DFT results

MEAM (force field) run on tetragonal NiAl₇ (I4/mmm), (001) biaxial strain, ε∥ = +3.6%, ε⊥ = 0 finished: lowest optical phonon at the zone centre (negative if imaginary) = 111.2 cm⁻¹
DFT (PBE) run on tetragonal LaTaO₄ (P-4m2) finished: lowest optical phonon at the zone centre (negative if imaginary) = -213.3 cm⁻¹, mean electronic relative permittivity = 6.085 [experiment: LaTaO4 (monoclinic P21/c): electronic permittivity = 4.63 (ceramic, 300 K, infrared reflectivity fit)]
DFT (PBE) run on tetragonal SiO₂ (I4₁/amd), -1.6% uniaxial deformation along [100] finished: lowest optical phonon at the zone centre (negative if imaginary) = 331.1 cm⁻¹
PET-OMat-S (machine-learned potential) run on tetragonal LiZnPS₄ (I-4) finished: lowest optical phonon at the zone centre (negative if imaginary) = 82.44 cm⁻¹
DFT (PBEsol) run on wurtzite ZnS finished: lowest optical phonon at the zone centre (negative if imaginary) = 65.13 cm⁻¹
PET-MAD-S 1.6 (machine-learned potential) run on orthorhombic Cd₃BiAs (Cmme) (remark: doubtful: it relaxed to a cell whose proportions differ from the given one's by over 8%) finished: lowest optical phonon at the zone centre (negative if imaginary) = -51.17 cm⁻¹
DFT (PBE) run on fluorite-type LaH₂ (Fm-3m), -0.75% uniaxial deformation along [001] finished: lowest optical phonon at the zone centre (negative if imaginary) = 788.3 cm⁻¹
GFN1-xTB (tight binding) run on LiMo3Se6 (P-3m1) (remark: doubtful: it relaxed to a cell whose proportions differ from the given one's by over 8%) finished: lowest optical phonon at the zone centre (negative if imaginary) = 21.13 cm⁻¹